DFT results

Within r2SCAN meta-GGA, a substitutional Na impurity at the Al site (Na_Al) in B8 AlAs (1 of 18 replaced) is found to have a substitution energy of 0.94 eV.
A thin film exposing the (001) face of Fe3Co4 (≈10-Å-thick layer, film plane {100} in the underlying cubic frame, outermost Co exchanged for Mn) was studied in HISS, where its computed band gap equals 0.00 eV.
Within PET-OMat-S+D3(BJ) (machine-learned potential), CuBiS2 (R-3m, No. 166) is found to have a volume of 26.7 Å³ per atom. Experimentally, CuBiS2 (Pnma) has a volume of 21.81 Å³/atom (diffraction).
Ba2Cu2Cr2Te5S (Pm) was studied in HSE06 hybrid DFT (remark: doubtful: it includes the strain energy of another functional's geometry), where its energy of mixing from BaCuCrTe3 and BaCuCrS3 in the P21/m structure equals 24.18 meV/atom.
Within r2SCAN meta-GGA, the (100) surface of Cs2MoOCl5 (I4mm) (10.7 Å film) is found to have an ionization potential of 5.87 eV.
A neutral vacancy on the Zr sublattice (V_Zr) in ZrTa2C3 (I4/mmm, No. 139) (30 atoms/cell) was studied in r2SCAN meta-GGA, where its mean outward shift of the defect site's first shell of neighbours equals 0.034 Å and its largest shift of a host atom equals 0.079 Å.
Within MACE-MPA-0 (machine-learned potential), Cu2AgAuGa4O8 (C2/m, No. 12) is found to have a bulk modulus of 127 GPa.
Within DFT (PBEsol), ordered WGe0.2Si1.8 (I4mm, No. 107) is found to have a density of states within about 0.4 eV of the Fermi level of 0.143 states/eV per atom, a shear modulus (Hill average) of 195.1 GPa, a Young's modulus (Hill average) of 455.4 GPa, an elastic constant C11 of 435.1 GPa, an elastic constant C12 of 124.3 GPa and an elastic constant C13 of 99.71 GPa.